Computed values

compound	symmetry	functional	atomic volume [Å^3/atom]	experiment
lanthanum nickel boride LaNi4B4	P42/n	DFT-r2SCAN	10.9	-
copper zinc tungsten oxide Cu3ZnW4O16	P1	DFT-r2SCAN	11.1	-
lutetium iridium silicide Lu5Ir4Si10	P4/mbm	DFT-r2SCAN	17.1	-
SrGaN	P4/nmm	DFT-r2SCAN	18.7	-
cobalt zinc germanide Co4ZnGe2	R-3m	DFT-r2SCAN	12.2	-
intermetallic La2Pd4AuZn3	P-4m2	DFT-r2SCAN	19.6	-
V5Pd4Pt	P4/mmm	DFT-r2SCAN	14.2	-
rubidium copper chromium selenide Rb2CuCrSe4	Fddd	r2SCAN+rVV10	28.3	-
intermetallic La2PdSn4	Amm2	DFT-r2SCAN	27.4	-
thorium protactinium nickel arsenide ThPaNi2As2	P-3m1	DFT-r2SCAN	18.8	-
calcium copper aluminum silicide Ca2Cu3AlSi4	P-4m2	DFT-r2SCAN	16.5	-
sodium barium indium telluride NaBaInTe3	P21/m	r2SCAN+rVV10	36.6	-
intermetallic Y3Ni6Al2	Im-3m	DFT-r2SCAN	15.9	volume = 16.10 Å³/atom (diffraction)
niobium indium antimonide Nb6InSb	Pm-3	DFT-r2SCAN	18.6	-
nickel tin selenide NiSnSe4	Imma	DFT-r2SCAN	24.0	-
intermetallic AuInSn	F-43m	DFT-r2SCAN	24.4	-
Sc3NiGe3	C2/m	DFT-r2SCAN	17.6	-
intermetallic Cu4Au3Zn4	Immm	DFT-r2SCAN	14.0	-
mercury cadmium hydride Hg3CdH4	Immm	r2SCAN+rVV10	21.6	-
intermetallic CrMn	Imma	DFT-r2SCAN	14.2	-
Cu2Na2TeSe	P-6m2	DFT-r2SCAN	21.9	-
C8H2O4Br4	C2/m	r2SCAN+rVV10	16.2	volume = 16.09 Å³/atom (293 K, diffraction)
intermetallic ScIrGa2	Cmcm	DFT-r2SCAN	16.7	-
C5HN9O4	P21/c	r2SCAN+rVV10	11.6	volume = 12.03 Å³/atom (100 K, diffraction)